compound & space group & case & theory & remark & result & experiment \\
\hline
Hf2ZrSe6 & P-31m, No. 162 & 2D slab, layer number N = 1 & PBE0@PBE & - & calculated E_g (direct) 2.999 eV & - \\
δ-Ni2Al3 & - & (0001) slab, 14.8 Å thick film & PBE & - & γ_surf 1.68 J/m² & - \\
BiSbI6 & - & 2D slab & LDA & - & calculated energy gap 2.26 eV & - \\
W2Mo2STe7 & Pm, No. 6 & V_Te⁰ center (site 6 of 7), periodic cell with 24 atoms & rev-vdW-DF2 & - & average outward relaxation of the first-neighbor shell around the defect -0.084 angstrom; maximum change in position of a host atom 0.125 angstrom & - \\
Ga6P5As & P3m1, No. 156 & As_Ga⁰ center (site 2 of 6), 36-atom simulation cell, with respect to the elemental phases & r²SCAN & - & defect formation energy 2.71 eV & - \\
W2Mo2S7Se & Pm, No. 6 & - & LDA & doubtful: it includes the strain energy of another functional's geometry & E_form -1.02 eV atom⁻¹ & - \\
TaNb3O8 & Cmmm & (010) surface, 7.0 Å film & LDA & - & near-Fermi-level density of states (DOS, window half-width ≈ 0.2 eV) 0.550 states/eV per atom & - \\
B20 PtAl & P2_13, No. 198 & H_i⁰ center, periodic cell with 32 atoms & r²SCAN & - & near-Fermi-level density of states (DOS, window half-width ≈ 0.4 eV) 0.104 states/eV per atom & - \\
orthorhombic LiMgN & - & Li_Mg⁰ center, periodic cell with 24 atoms & LDA & doubtful: the moment doesn't fit the electron count, so bands are partly filled on this k-mesh & net spin magnetic moment per cell 0.584 Bohr magnetons; maximum spin magnetic moment on a single atom 0.089 Bohr magnetons & - \\
ReCoB & - & (100) film, about 8 Å thick, with Au for the outermost Co & r²SCAN & - & calculated energy gap 0.00 eV & - \\
TaMo3Se5S3 & - & sheet & r²SCAN & doubtful: it includes the strain energy of another functional's geometry & ΔE_mix vs. isostructural 2D Mo4Se5S3 and 2D Ta4Se5S3 17.46 meV per atom & - \\
Ga2SbAs & P-4m2 & neutral Ga vacancy (next to 4 As), 24-atom cell, from the pure elements & PET-OMat-S (machine-learned potential) & - & defect formation energy 2.89 eV & - \\
RuNi3Si8 & Cmmm, No. 65 & V_Si⁰ center (next to 2 Ni, 2 Ru and 6 Si), 24-atom simulation cell, with respect to the elemental phases & r²SCAN & doubtful: it includes the strain energy of another functional's geometry & defect formation energy 1.26 eV & - \\
In2PAs & - & film, in (11-20) orientation,, slab thickness ca. 10 Å, Miller indices {110} in the underlying cubic lattice, Al substitution at the outermost In positions & RPBE & - & work function Φ 4.52 eV & - \\
HfZr2N3 & I4/mmm, No. 139 & (110) slab, 9.2 Å thick film & r²SCAN & - & work function Φ 1.97 eV & - \\
Tl2WCl6 & Fm-3m, No. 225 & W_Tl⁰ center, 36-atom simulation cell, with respect to the elemental phases & PBE & - & defect formation energy 9.40 eV & - \\
ScTaC2 & R-3m, No. 166 & (11-20) slab, 4.8 Å thick film & PBEsol & - & work function Φ 3.94 eV & - \\
Sn2S2SeTe & P3m1, No. 156 & In_Sn center (next to 3 S and 3 Se), 1 of 8 replaced & PBEsol+D3(BJ) & - & near-Fermi-level density of states (DOS, window half-width ≈ 0.4 eV) 0.285 states/eV per atom & - \\
FeCo2Si6 & P-3m1, No. 164 & (10-10) slab, 9.8 Å thick film & PBE & doubtful & near-Fermi-level density of states (DOS, window half-width ≈ 0.2 eV) 0.646 states/eV per atom & - \\
CoNiAl2 & P4/mmm, No. 123 & (110) slab, 4.1 Å thick film & LDA & - & magnetic moment 0.00 μB/atom & - \\
ScSbO4 & I-4, No. 82 & F_O center, x_F = 6.25% & PBEsol & - & net spin magnetic moment per cell 1 Bohr magnetons; maximum spin magnetic moment on a single atom 0.201 Bohr magnetons & - \\
TiN & - & - & PBEsol & doubtful: it includes the strain energy of another functional's geometry & E_form -1.95 eV atom⁻¹ & formation enthalpy -1.75 eV/atom (face-centred cubic) \\
PdTaNbS6 & Cm, No. 8 & 2D slab, layer number N = 1 & r²SCAN+D3(BJ) & - & near-Fermi-level density of states (DOS, window half-width ≈ 0.2 eV) 0.126 states/eV per atom & - \\
SiGe5N8 & Pm, No. 6 & V_N⁰ center (site 4 of 8), 28-atom simulation cell, with respect to the elemental phases & LDA & doubtful: it includes the strain energy of another functional's geometry & defect formation energy 2.98 eV & - \\
rutile-type RuO2 & - & O_i⁰ center, Ru-rich limit, 24-atom supercell & PBEsol & - & defect formation energy 4.62 eV & - \\
B19 TiAu martensite & - & (110) slab, 7.3 Å thick film & PBE & - & magnetic moment 0.44 μB/atom & - \\
ScInSi2O7 & C2, No. 5 & Ga_Si center, 1 of 6 replaced & LDA & doubtful: it includes the strain energy of another functional's geometry & energy of substitution 5.82 eV & - \\
Hf2SiGeO8 & P-1, No. 2 & - & SevenNet-0 (machine-learned potential) & - & bulk elastic modulus 211 GPa & - \\
MgO & - & - & PBE & - & polycrystalline longitudinal elastic wave velocity v_l 9.456 km/s; aggregate shear-wave velocity V_S 5.860 km/s; Debye temperature Θ_D from the average sound velocity 905.9 K & longitudinal speed of sound 9.67 km/s (rock salt, 300 K, Hill average of single-crystal constants, ultrasonic pulse), transverse speed of sound 6.051 km/s (rock salt, 298 K, Hill average of single-crystal elastic constants, ultrasonic pulse), Debye temperature 942 K (periclase) \\
monoclinic CuF2 & - & - & PBE & - & shortest interatomic contact 1.926 angstrom & - \\
CsGaS2-mC16 & - & - & PBE & - & mean atomic volume 33.1 A^3/atom & volume 30.83 Å³/atom (diffraction) \\
HfZr3O8 & Pmm2, No. 25 & Hf_Zr⁰ center (site 1 of 2), periodic cell with 24 atoms & HSE06@PBE & - & calculated widest DOS gap near the Fermi level E_F 6.216 eV; calculated ε(lowest unoccupied) − ε(highest occupied) 6.216 eV & - \\